* Ga2NP (#160): PET-OMAD-S (machine-learned potential) E_f -0.25 eV per atom
* ScInGaBN4 (#10): PET-OMat-S (machine-learned potential) bulk modulus 111 GPa
* antiperovskite Co4N: r2SCAN mean density of states in a window of roughly ±0.2 eV centred on EF 0.976 states/eV per atom, spin polarization P close to the Fermi level -79.95 %, largest local magnetic moment (spin contribution) 2.091 μ_B [experiment: Co4N (Pm-3m): ordered moment = 1.75 μB (film, for Co, 17 K, polarised neutron reflectivity at 0.5 T)]
* Li2TaSbO6 (R-3): PBE effective mass of electrons 0.63 m_0
* Cs4TiSe4 (#215): PBEsol average volume per atom 39.4 Å³ per atom
* Sc2Ti2O7 (#12): rigid-ion Morse (force field) average volume per atom 13.2 Å³ per atom
* Ga8SnGeO16 (#2), (010) biaxial strain, ε∥ = -3%, ε⊥ = 0: PBEsol direction-averaged in-plane stress σip (positive for tension) -14.34 GPa
* Sr2CaZr2O7 (I4mm): rigid-ion Morse (force field) average volume per atom 14.9 Å³ per atom
* Co3NiSi4 (#146), under uniaxial strain of -3% in the [1-100] direction: GFN1-xTB (tight binding) average volume per atom 11.6 Å³ per atom
* CdSn2As2 (#166): PBEsol E_f -0.07 eV per atom
* Na2ScTe2F (#65): SevenNet-0 (machine-learned potential) E_f -1.55 eV per atom
* ordered Mg0.6Zn0.4O (#166), under uniaxial strain of +3% in the [0001] direction: HSE06 calculated energy band gap 4.49 eV
* rock-salt HfC (#225): optB88-vdW average volume per atom 12.5 Å³ per atom
* HfTiW2Si4 (#25): PET-OMat-S (machine-learned potential) average volume per atom 15.7 Å³ per atom
* PbFBr (#129): PBE (remark: without LO-TO splitting) highest optical phonon frequency at Γ 204 cm⁻¹
* HfSi3C2Ge2 (#156): r2SCAN+rVV10 crystal density 6.001 g/cm^3, average nearest-neighbour interatomic distance 2.101 Å, a 3.208 Å, unit-cell parameter c 13.42 Å, first-shell ⟨d⟩ at the Hf site 2.213 Å
* M'-type YTaO4, -0.75% isotropic strain within the (001) plane: LDA calculated minimum direct band gap 4.354 eV [experiment: unstrained YTaO4 (C2/c): band gap = 5.0 eV (transmittance)]
* Mg2Zn3O5 (R3m), at 1.5 GPa: PBEsol effective mass of electrons 0.22 m_0
* Na3CoP2O8 (#15): PBE+U magnetization M 0.29 μB/atom
* tau-boride Hf3Ni20B6: PBE E_f -0.45 eV per atom
* Li2PNbS6 (#146): optB88-vdW effective mass of electrons 1.30 m_0
* NbMoO5 (I4mm): CHGNet 0.3.0 (machine-learned potential) average volume per atom 19.1 Å³ per atom
* VMoSe3S (P3m1): HSE06 largest local magnetic moment (spin contribution) 1.131 μ_B
* FeCoNi (#44), +2% isotropic strain within the (001) plane: MACE-MPA-0 (machine-learned potential) average volume per atom 11.6 Å³ per atom